[DFT (LDA)] tetragonal Mg2Ge (magnesium germanide) (P4/nmm): density of states within about 0.2 eV of the Fermi energy = 0.285 states/eV per atom
[DFT (r2SCAN)] rhombohedral BiFeB2O6 (R-3), cell parameters taken from YFeB2O6: highest spin magnetic moment among all atomic sites = 4.096 μB
[hybrid DFT (HSE06)] cubic Li3Tl (Fm-3m): calculated VBM–CBM gap = 0.00 eV
[DFT (r2SCAN)] hexagonal TaWCN (P-6m2): a-axis lattice constant = 2.932 Å, lattice parameter c = 11.48 Å, density ρ = 15.19 g/cm³, mean nearest-neighbour (NN) spacing = 2.189 Å
[DFT (PBEsol)] tetragonal Cs2TaOI4Br (I4mm) (remark: doubtful): ε_∞ (isotropic average) = 4.319, long-wavelength index of refraction (isotropic average) = 2.078
[PET-OMAD-S (machine-learned potential)] hexagonal AuInSn (P63mc): Θ_D (elastic) = 132.2 K
[LAK] BaCdBiH (P3m1): electron effective mass m* = 0.08 m₀
[BEEF-vdW] cubic Ra2YPO6 (Fm-3m): E_form = -2.70 eV atom⁻¹
[DFT (r2SCAN)] rhombohedral AlBN2 (R3m), uniaxial [0001] strain of +1.6%: energy difference ΔE with respect to the unstrained lattice = 4.177 meV per atom, tension-positive uniaxial stress = 10.50 GPa
[LDA+SOC] trigonal Sr3N2 (strontium nitride) (P-3m1): density of states within about 0.2 eV of the Fermi energy = 0.877 states/eV per atom
[r2SCAN+D3(BJ)] tetragonal VF5 (vanadium pentafluoride) (P4/n), pressure: 6 GPa (remark: without LO-TO splitting): top zone-centre optical mode = 792 cm^-1
[hybrid DFT (HSE06)] orthorhombic Zn2CdS2Se (Cmc21): E_form = -0.88 eV atom⁻¹
[DFT (PBEsol)] Heusler Co2MnGa (Fm-3m), +1.6% uniaxial strain along [110], other dimensions held: net spin moment = 1.02 μ_B/atom [experimental value: unstrained Co2MnGa (cubic Heusler, Fm-3m): saturation moment per atom 1.01 μB]
[DFT (PBEsol)] monoclinic MgZnCd2Te4 (Cm): E_form = -0.49 eV atom⁻¹
[PET-OMat-S (machine-learned potential)] monoclinic Co4CuAgAl4 (Pm): atomic volume = 13.0 Å^3/atom
[DFT (r2SCAN)] rhombohedral Ir3Au (R-3m): calculated VBM–CBM gap = 0.00 eV
[PBEsol+D3(BJ)] CsRbZnTe (F-43m): electron effective mass m* = 0.30 m₀
[GW (G0W0@HSE06)] trigonal ZrAs2O6F2 (P-3m1), pressure: 4 GPa: calculated VBM–CBM gap = 7.06 eV
[HSEsol] Cs3O4F (I4/mmm): atomic volume = 23.0 Å^3/atom
[HSEsol+SOC] M'-yttrium tantalate: atomic volume = 11.9 Å^3/atom [experimental value: volume 12.22 Å³/atom (diffraction)]
[DFT (r2SCAN)] tetragonal RbCsMgBr2Cl2 (I4mm): orientationally averaged effective hole mass (harmonic average) = 1.938 m₀, Γ-point frequency of the computational cell's topmost phonon branch = 224.3 cm^-1, energy of mixing ΔE_mix (reference states: RbCsMgCl4 and RbCsMgBr4, both in space group I4mm) = -19.98 meV per atom
[DFT (PBEsol)] orthorhombic Pb5S3Se2 (Immm): atomic volume = 26.8 Å^3/atom
[DFT (PBEsol)] orthorhombic AlRuGa (Pmmm): intrinsic resistivity at 300 K = 8.4 μΩ cm
[rev-vdW-DF2] Rb3KI8 (Cm): atomic volume = 49.7 Å^3/atom